In$_{2}$Lu$_{4}$O (space group I4/mmm) | DFT (r2SCAN) | crystal density 9.67 g/cm³ | E$_{coh}$ per atom 4.77 eV/atom | N(E$_{F}$) 0.13 per eV per atom
Pt$_{3}$CuO$_{6}$ (space group Cmmm) | DFT (PBE) | net magnetization 0.00 μ_B/atom
double perovskite MnCoY$_{2}$O$_{6}$ | r²SCAN+U | maximum local magnetic moment 2.73 μ_B | net magnetization 0.64 T | energy of the lowest non-ferromagnetic order relative to the ferromagnetic state 9 meV per magnetic atom
RbFeCr2O8 (space group C2/m) | r²SCAN+U | calculated band gap 2.23 eV
Ca2GeO4 (space group Pnma) | DFT (r2SCAN) | cell volume per atom 14.4 Å³ per atom; vs observed: volume 14.46 Å³/atom (295 K, diffraction)
Cu$_{2}$Pt$_{15}$Hf$_{3}$ (space group P4mm) | DFT (PBE) | calculated band gap 0.00 eV
TiAs (titanium arsenide) (space group Fm$\bar{3}$m) | DFT (PBE) | crystal density 5.84 g/cm³ | E$_{coh}$ per atom 4.95 eV/atom | N(E$_{F}$) 0.81 per eV per atom
Ni$_{11}$Mg (space group C2/m) | DFT (r2SCAN) | maximum local magnetic moment 0.86 μ_B | net magnetization 0.65 T | magnitude of the spin polarization at the Fermi level 71 % | energy of the lowest non-ferromagnetic order relative to the ferromagnetic state 8.1 meV per magnetic atom
ReCrO$_{4}$ (space group C2/m) | r²SCAN+U | G 120 GPa | Young's modulus E 309 GPa
AgHgSCl (space group Pbam) | hybrid DFT (HSE06) | calculated band gap 2.30 eV
LiTaF$_{6}$ (lithium hexafluorotantalate) (space group R$\bar{3}$) | DFT (r2SCAN) | crystal density 4.71 g/cm³ | formation energy with respect to competing phases -75 meV/atom | E$_{coh}$ per atom 5.34 eV/atom
Pt$_{3}$Nb (space group P6$_{3}$/mmc) | DFT (PBE) | G 98 GPa | Young's modulus E 260 GPa
VCsS$_{2}$ (space group P$\bar{1}$) | r²SCAN+rVV10 | cell volume per atom 29.8 Å³ per atom
Al$_{4}$Zn$_{2}$Cu$_{2}$Te$_{9}$ (space group C2) | hybrid DFT (HSE06) | calculated smallest valence-to-conduction band separation at the same k-point 2.28 eV
Pd$_{3}$Sr$_{2}$O$_{4}$Cl$_{2}$ (space group I4/mmm) | DFT (r2SCAN) | formation energy -1.48 eV/atom
LuOs2Be4 (space group P42/mnm) | DFT (r2SCAN) | net magnetization 0.00 μ_B/atom
Fe2TeO6 (space group P42/mnm) | r²SCAN+U | formation energy -1.51 eV/atom
Ni$_{3}$Mg$_{4}$O$_{8}$ (space group I4/mmm), transition: Néel | r²SCAN+U fit to orders, mean field | mean-field Néel temperature T_N from energy mapping 457 K
SnZnNa$_{2}$S$_{4}$ (space group I$\bar{4}$) | r²SCAN+rVV10 | formation energy -0.98 eV/atom
Al$_{2}$Ag$_{6}$Si$_{2}$O$_{9}$ (space group P$\bar{1}$) | DFT (r2SCAN) | cell volume per atom 14.2 Å³ per atom
BiZrSr (space group I4/mmm), no spin | DFT (r2SCAN) | K$_{0}$ 44 GPa
Au$_{4}$Ho (space group Pnma) | DFT (PBE) | crystal density 16.18 g/cm³ | formation energy with respect to competing phases 18 meV/atom | N(E$_{F}$) 0.35 per eV per atom
Si$_{7}$Sb (space group I$\bar{4}$2m) | DFT (PBE) | cell volume per atom 21.9 Å³ per atom
WK$_{4}$O$_{4}$Te (space group Pm) | an optimally tuned hybrid (PBE-based, with a spin-orbit correction) | calculated lowest direct band gap minus fundamental band gap from the optimally tuned hybrid 0.07 eV
ReNaN$_{2}$ (space group R$\bar{3}$m) | DFT (r2SCAN) | G 99.4 GPa | Young's modulus E 248 GPa
CsNaSnAs2 (space group I-4m2) | r²SCAN+rVV10 | cell volume per atom 29.9 Å³ per atom
Mn$_{2}$Se$_{2}$O$_{7}$ (space group R3) | r²SCAN+U+rVV10 | crystal density 4.00 g/cm³
GaInTl$_{2}$Te$_{4}$ (space group I$\bar{4}$2m) | hybrid DFT (HSE06) | calculated band gap 1.13 eV; vs observed: GaInTl2Te4 (alloy, I4/mcm): band gap 0.85 eV (thermal gap from resistivity and Hall carrier density)
InAgAc$_{2}$ (space group P4/mmm) | DFT (r2SCAN) | net magnetization 0.00 μ_B/atom
VCdNaO$_{4}$ (space group Cmcm) | DFT (r2SCAN) | G 35.8 GPa | Young's modulus E 95 GPa
AcCl$_{2}$F (space group P2$_{1}$/m) | hybrid DFT (HSE06) | calculated smallest valence-to-conduction band separation at the same k-point 6.77 eV
ReMnSr$_{2}$O$_{6}$ (space group P2$_{1}$/c) | DFT (r2SCAN) | maximum local magnetic moment 3.88 μ_B | net magnetization 0.34 T | magnitude of the spin polarization at the Fermi level 7 % | energy of the lowest non-ferromagnetic order relative to the ferromagnetic state 21 meV per magnetic atom; vs observed: saturation moment per atom 0.28 μB (double perovskite, 4.2 K, at 5 T)